Computed values

Crystal  Space group  Case  Method  Remark  Result  experiment
Li2PtGa  F-43m  -  DFT-LDA  -  cell volume per atom 13.0 Å³/atom  volume = 13.97 Å³/atom (diffraction)
Mn3SnC  P-4m2  -  DFT (PBE)  -  density ρ 8.083 g/cm³; average nearest-neighbour interatomic distance 2.119 Å; a-axis lattice constant 3.951 Å; c lattice constant 3.890 Å; ⟨d⟩ from the C site to its 6 NNs 1.965 Å  -
In2AlAs3  P3m1  -2% uniaxial strain along [1-100]  GW (G0W0@PBE)  -  calculated bandgap 0.75 eV  -
TiTaAl2  P4/mmm  -  DFT (PBE)  -  ρλ along the c-axis 10.82 10⁻¹⁶ Ω m²  -
Ta2S5  C2/m  -  SevenNet-l3i5 (machine-learned potential)  -  enthalpy of formation -0.69 eV atom⁻¹  -
paraelectric LiNbO3  R-3c  +3% uniaxial strain along [1-100], other dimensions held  DFT (PBEsol)  doubtful  electron effective mass m* 0.56 m₀  -
α-gallium nitride  -  +2.4% (10-10) biaxial strain  DFT (r2SCAN)  -  calculated bandgap 1.70 eV  unstrained GaN (P63mc): band gap = 3.4 eV (bulk)
Sn2SO  -  sheet  RPBE  doubtful  electron affinity χ 3.41 eV  -
Mg2GaAl3O8  C2/m  -2.4% biaxial strain in the (100) plane, other dimensions held  HSE06@PBE  -  calculated lowest direct band-gap energy E_dir 5.988 eV  -
MgZn2O3  Cmc2_1  56% unlike-species pairs, Cmc21 ordering  PBE0@PBE  -  calculated bandgap 3.96 eV  MgZn2O3 (alloy, P63mc): band gap = 3.99 eV (film, optical transmission)
TaTiCSi  R3m  -  PET-OMAD-S (machine-learned potential)  -  cell volume per atom 13.2 Å³/atom  -
BAlN2  P3m1  -  DFT (r2SCAN)  doubtful: it includes the strain energy of another functional's geometry  enthalpy of formation -1.07 eV atom⁻¹  -
PbSb2Te4  I-4m2  -  DFT (PBE)  -  density ρ 6.473 g/cm³; average nearest-neighbour interatomic distance 3.071 Å; a-axis lattice constant 6.260 Å; c lattice constant 12.59 Å; ⟨d⟩ from the Sb site to its 6 NNs 3.108 Å  -
TiTa3NbC5  R3m  -  DFT (r2SCAN)  -  average DOS within approximately ±0.2 eV of the Fermi level 0.276 states/eV per atom  -
HfZrTi2Si8  Amm2  -  DFT-LDA  doubtful: it includes the strain energy of another functional's geometry  enthalpy of formation -0.69 eV atom⁻¹  -
β-silicon nitride  -  under an applied pressure of 5 GPa  DFT (PBEsol)  -  relative volume variation -1.965 %  -
K2Al3Ga3  R3m  -  PBE+D3  doubtful: it includes the strain energy of another functional's geometry  enthalpy of formation 0.28 eV atom⁻¹  -
Ge2BiSb3Se8  C222  -  DFT (PBE)  -  cell volume per atom 27.2 Å³/atom  -
InHfZr3AlN2  P3m1  -  DFT (PBEsol)  -  density ρ 7.875 g/cm³; average nearest-neighbour interatomic distance 2.434 Å; a-axis lattice constant 3.229 Å; c lattice constant 14.53 Å; ⟨d⟩ from the In site to its 12 NNs 3.163 Å  -
VCuCl2F  C2/m  under an applied pressure of 4.5 GPa  DFT (r2SCAN)  -  largest atomic spin magnetic moment 2.572 μB  -
Li3Fe3PdO8  R-3m  -1.6% biaxial strain in the (0001) plane  DFT (PBEsol)  -  cell volume per atom 9.6 Å³/atom  -
InGaAlP3  P3m1  -  HSE06@PBE  -  calculated bandgap 1.77 eV  -
AuNiBi2  P-3m1  -  MACE-MPA-0 (machine-learned potential)  -  cell volume per atom 23.1 Å³/atom  -
barium titanate  Amm2  ε = +3% along [010], all other strain components zero  DFT (PBEsol)  -  hole effective mass (harmonic mean over directions) 1.221 m₀; E_strain 7.951 meV per atom; uniaxial tensile stress (negative in compression) 6.640 GPa  -